Computed values

DFT (PBE) run on wurtzite indium(III) nitride (No. 186), -1.5% biaxial strain in the (0001) plane (remark: without LO-TO splitting) finished: highest optical phonon frequency at Γ = 555 cm-1; vs expt.: InN (F-43m): highest zone-centre phonon = 457 cm⁻¹ (film, Raman scattering)
optB88-vdW run on Na4MoWO8 (F-43m), -1.2% uniaxial strain along [110] (remark: doubtful) finished: effective mass of electrons = 7.51 mₑ
DFT (PBEsol) run on In3ScB3 (No. 160), +3% biaxial strain in the (0001) plane finished: volume per atom = 21 Å³ per atom
PET-MAD-S 1.6 (machine-learned potential) run on Cs3RbLi2In2I12 (R3m) (remark: without LO-TO splitting) finished: highest optical phonon frequency at Γ = 248 cm-1
EAM (force field) run on WMo3 (P2/m) finished: volume per atom = 16 Å³ per atom
PET-OMat-S (machine-learned potential) run on HgCdS2 (No. 115) finished: bulk modulus = 51 GPa
DFT (PBEsol) run on Hg2SSe (No. 156), +2.4% biaxial strain in the (0001) plane finished: volume per atom = 28 Å³ per atom
DFT (PBEsol) run on Cd4Mg2SeS5 (P3m1) finished: effective mass of electrons = 0.15 mₑ
DFT-LDA run on tetrairon mononitride (Fe4N) (No. 166) (remark: doubtful: it includes the strain energy of another functional's geometry) finished: total-energy difference E − E_P-43m = -184.0 meV per atom
DFT (PBEsol) run on RhZr (No. 221) finished: volume per atom = 17 Å³ per atom; vs expt.: volume = 17.89 Å³/atom (diffraction)
DFT (PBEsol) run on InGa2N3 (No. 146), +0.8% uniaxial strain along [0001] finished: computed band-gap energy = 0.8 eV
PBE+D3(BJ) run on WVS4 (P-3m1), -2% biaxial strain in the (0001) plane finished: net magnetic moment μ = 0.1 Bohr magnetons per atom
PBE+U run on VMnTlF7 (No. 63) finished: net magnetic moment μ = 0.6 Bohr magnetons per atom
DFT (PBEsol) run on NbMo (Cmmm) finished: volume per atom = 16 Å³ per atom
PET-OMat-S (machine-learned potential) run on Ge2SiN4 (No. 9) finished: volume per atom = 11 Å³ per atom
r2SCAN meta-GGA run on aluminium thiophosphate (AlPS4) (No. 112) finished: computed band-gap energy = 2.8 eV
HSE06 hybrid DFT run on Zn2SSe (No. 156), at 2 GPa finished: computed band-gap energy = 2.8 eV
r2SCAN meta-GGA run on CrBaSi2O7 (No. 63) finished: net magnetic moment μ = 0.2 Bohr magnetons per atom
r2SCAN meta-GGA run on Cu3Ru (No. 166) (remark: doubtful: it includes the strain energy of another functional's geometry) finished: ΔH_f = 0.2 eV per atom
PET-OMat-S (machine-learned potential) run on MnFePd3Ni3 (P-4m2), +2% biaxial strain in the (001) plane finished: volume per atom = 13 Å³ per atom
RPBE run on zinc(II) oxide (ZnO) (No. 216), +2% biaxial strain in the (111) plane, other dimensions held (remark: without LO-TO splitting) finished: highest optical phonon frequency at Γ = 321 cm-1; vs expt.: ZnO (P63mc): highest zone-centre phonon = 552 cm⁻¹ (the silent B1 mode, at 10 K, by inelastic neutron scattering, on a single crystal)
DFT-LDA run on Au (Fm-3m) finished: D_calc = 19.72 g/cc, average nearest-neighbor distance ⟨d_NN⟩ = 2.863 Å, unit-cell parameter a = 4.048 Å, ⟨d⟩ from the Au site to its 12 NNs = 2.863 Å; vs expt.: density = 19.3 g/cm³ (pure), a = 4.078 Å (fcc)
DFT (PBE) run on In3Li5O4 (C2/m) finished: average DOS within approximately ±0.4 eV of the Fermi level = 0.174 states/eV per atom
DFT (PBE) run on Ca2SnPCl3 (P4/mmm) finished: ΔH_f = -1.6 eV per atom
r2SCAN meta-GGA run on SnBi4 (No. 139) (remark: doubtful: the k-mesh, or the interpolation on it, may be too coarse) finished: average DOS within approximately ±0.2 eV of the Fermi level = 0.587 states/eV per atom
r2SCAN meta-GGA run on NaCuSe (P4/nmm) finished: wavenumber of the lowest-lying optical phonon at the Brillouin zone centre (negative if imaginary) = 45.97 cm-1
CHGNet 0.3.0 (machine-learned potential) run on GaAlAs2 (Cm), +1.5% uniaxial strain along [100] finished: volume per atom = 24 Å³ per atom
DFT (PBEsol) run on NbTa2VO8 (No. 47) finished: unit-cell parameter a = 2.966 Å, b = 6.754 Å, cell parameter along the c axis = 6.803 Å, D_calc = 7.720 g/cc, average nearest-neighbor distance ⟨d_NN⟩ = 1.999 Å
r2SCAN meta-GGA run on CrTi2MgO6 (No. 1) finished: highest spin moment of any atom = 3.550 μ_B
DFT (PBE) run on Zn3CaTe4 (No. 38) (remark: doubtful) finished: direction-averaged optical dielectric constant = 7.423, long-wavelength index of refraction (isotropic average) = 2.724
DFT (PBE) run on Ti3NbSi2Ge2 (No. 47) finished: ΔH_f = -0.4 eV per atom
DFT (PBE) run on ZnCa3F8 (No. 65) (remark: doubtful) finished: m_h* (harmonic average over directions) = 5.140 mₑ